DFT results

| Crystal | Symmetry | System | expt. | Theory | Result |
|---|---|---|---|---|---|
| monoclinic Th2SrBaO6 | P21/m, monoclinic | compare: mixture | - | PBE | volume in PBE 17.87 Å³ per atom; formation energy in PBE -3.352 eV per atom |
| quartz-type GeO2 | - | compare: structure | volume 13.53 Å³/atom (diffraction), formation enthalpy -550 kJ/mol (298 K, thermochemical tables) | PBE | volume in PBE 14.39 Å³ per atom; formation energy in PBE -1.585 eV per atom |
| CaCu5-type Ni5Th | - | compare: unasked | volume 14.02 Å³/atom (diffraction), formation enthalpy -208.8 kJ/mol (high-temperature direct synthesis calorimetry) | PBE | volume in PBE 14.11 Å³ per atom; formation energy in PBE -0.409 eV per atom; largest moment on an atom in PBE 0.28 μB |
| cubic SnRh2Np | Fm-3m, cubic | compare: elements | - | PBE | volume in PBE 18.84 Å³ per atom; formation energy in PBE -0.381 eV per atom; largest moment on an atom in PBE 3.11 μB |
| tetragonal PaCrBa2O6 | P4/mbm, tetragonal | compare: structure | - | PBE | volume in PBE 14.91 Å³ per atom; formation energy in PBE -2.925 eV per atom; largest moment on an atom in PBE 2.37 μB |
| GeF2 | P212121 | compare: mixture | volume 16.73 Å³/atom (diffraction), formation enthalpy -157.35 kcal/mol (298 K) | PBE | volume in PBE 18.88 Å³ per atom; formation energy in PBE -2.092 eV per atom |
| CsLa2CuSe6 | C2/c | compare: mixture | - | PBE | volume in PBE 30.76 Å³ per atom; formation energy in PBE -1.307 eV per atom |
| trigonal AlKSi3O8 | P3, trigonal | compare: structure | AlKSi3O8 (orthoclase, C2/m): formation enthalpy -3970 kJ/mol, or -3.1651 eV/atom (298 K) | PBE | volume in PBE 15.33 Å³ per atom; formation energy in PBE -2.780 eV per atom |
| orthorhombic SrCsBr3 | Pnma, orthorhombic | compare: mixture | - | PBE | volume in PBE 42.31 Å³ per atom; formation energy in PBE -2.042 eV per atom |
| LiNiPO4·3H2O | P3 | compare: mixture | - | PBE | volume in PBE 8.41 Å³ per atom; formation energy in PBE -1.347 eV per atom; largest moment on an atom in PBE 1.62 μB |
| Ba2SrV2O8 | R-3m | compare: mixture | - | PBE | volume in PBE 15.84 Å³ per atom; formation energy in PBE -2.875 eV per atom |
| rhombohedral Au4K3 | R-3m, rhombohedral | compare: mixture | - | PBE | volume in PBE 30.78 Å³ per atom; formation energy in PBE -0.321 eV per atom |
| Rb3Sc2CrO6 | C2/m | compare: mixture | - | PBE | volume in PBE 14.41 Å³ per atom; formation energy in PBE -2.290 eV per atom; largest moment on an atom in PBE 2.46 μB |
| LiBa2OsO6 | Fm-3m | compare: elements | volume 13.31 Å³/atom (diffraction) | PBE | volume in PBE 13.58 Å³ per atom; formation energy in PBE -2.063 eV per atom; largest moment on an atom in PBE 0.26 μB |
| cubic LuSr2SbO6 | Fm-3m, cubic | compare: structure | - | PBE | volume in PBE 14.37 Å³ per atom; formation energy in PBE -2.609 eV per atom |
| rhombohedral Ta4GdC5 | R-3m, rhombohedral | compare: mixture | - | PBE | volume in PBE 12.02 Å³ per atom; formation energy in PBE -0.534 eV per atom; largest moment on an atom in PBE 6.81 μB |